First-principles data

Crystal & Space group & Functional & Remark & Result & measured \\
\hline
AgF$_{7}$Ru & No. 14 & DFT (r2SCAN) & - & single-crystal elastic constant C44 3.5 GPa; single-crystal elastic constant C55 10.7 GPa; single-crystal elastic constant C66 5.9 GPa; single-crystal elastic constant C15 -9.0 GPa; single-crystal elastic constant C25 -3.3 GPa; single-crystal elastic constant C35 4.2 GPa & - \\
C$_{10}$H$_{12}$As$_{2}$Cl$_{4}$O$_{2}$S$_{2}$ & No. 14 & r²SCAN+rVV10 & - & zz component of the As electric-field-gradient tensor in its principal axis system -23.9 ×10²¹ V/m²; η$_{Q}$(As) 0.38; As NQCC (absolute value) 180 MHz; highest NQR transition frequency for As 91.9 MHz; zz component of the O electric-field-gradient tensor in its principal axis system 16.9 ×10²¹ V/m²; η$_{Q}$(O) 0.78 & - \\
HfK$_{2}$O$_{12}$Te$_{3}$ & No. 166 & r²SCAN+SOC & - & r²SCAN bandgap including SOC 2.43 eV & - \\
C$_{12}$H$_{12}$BrP & No. 12 & r²SCAN+rVV10 & - & single-crystal elastic constant C46 1.4 GPa & - \\
AgAuGa & No. 187 & DFT (r2SCAN) & metallic, and in good metals electrons carry most of the heat & K/G 5.55; longitudinal sound velocity 3.27 km s⁻¹; sound velocity v$_{T}$ (shear mode) 1.25 km s⁻¹; average sound speed v$_{avg}$ 1.42 km s⁻¹; Debye temperature θ$_{D}$ 163 K; minimum lattice thermal conductivity 0.48 W/mK & - \\
spinel Cu$_{2}$GeO$_{4}$ & - & DFT (r2SCAN) & - & in-plane (ab) electron effective mass 6.5 mₑ & - \\
LiTaO3 & Cmcm & DFT (r2SCAN) & - & V/N 10.8 Å^3/atom & LiTaO3 (R3c): volume 10.56 Å³/atom (diffraction) \\
Br$_{6}$K$_{2}$RhTl & No. 148 & r²SCAN+rVV10 & - & closest Rh–Br contact distance 2.50 angstrom; closest Tl–Br contact distance 3.13 angstrom; closest K–Br contact distance 3.30 angstrom & - \\